compound; space group; case; method; remark; volume [Å³ per atom]; expt.
Pb2SnTiO6; P4/mmm; at 9 GPa; PET-MAD-S 1.6 (machine-learned potential); -; 12.3; -
rhombohedral CaSn4O8; R-3m; -; PBEsol; -; 16.3; -
monoclinic Ti3VC2N2; Cm; -; PET-MAD-S 1.6 (machine-learned potential); -; 9.6; -
orthorhombic Sr2TiSnO6; Pmm2; -; PBEsol; -; 12.6; -
trigonal BeAl2CSi; P3m1; at 3 GPa; MACE-MPA-0 (machine-learned potential); -; 14.3; -
cubic ordered Ba0.5Sr0.5HfO3; Fm-3m; -; rSCAN; -; 14.1; -
cubic TiNbCo4; F-43m; -; r2SCAN; doubtful; 12.7; -
tetragonal ordered ZnS0.5Se0.5; P-4m2; -0.8% biaxial strain in the (001) plane; PBEsol; -; 20.6; -
wurtzite CdTe; -; -; PBEsol; -; 34.4; CdTe (F-43m): volume = 34.01 Å³/atom (diffraction)
rhombohedral WSTe; R3m; -; r2SCAN+D3(BJ); -; 21.2; -
InP; -; +1% biaxial strain in the (001) plane; PET-OMat-S (machine-learned potential); -; 26.7; unstrained InP (F-43m): volume = 25.03 Å³/atom (diffraction)
tetragonal HfZn3; I4/mmm; -; r2SCAN; -; 15.9; -
trigonal HfTa3C2N2; P3m1; -; SevenNet-l3i5 (machine-learned potential); -; 11.7; -
Cd2SSe; P3m1; -1.2% biaxial strain in the (0001) plane; PBE; -; 27.5; -
orthorhombic Pb2ScTaO6; Amm2; -; LDA+U; -; 13.2; -
trigonal ordered Ga0.5Al0.5As; P3m1; -; PET-OMat-S (machine-learned potential); -; 23.7; -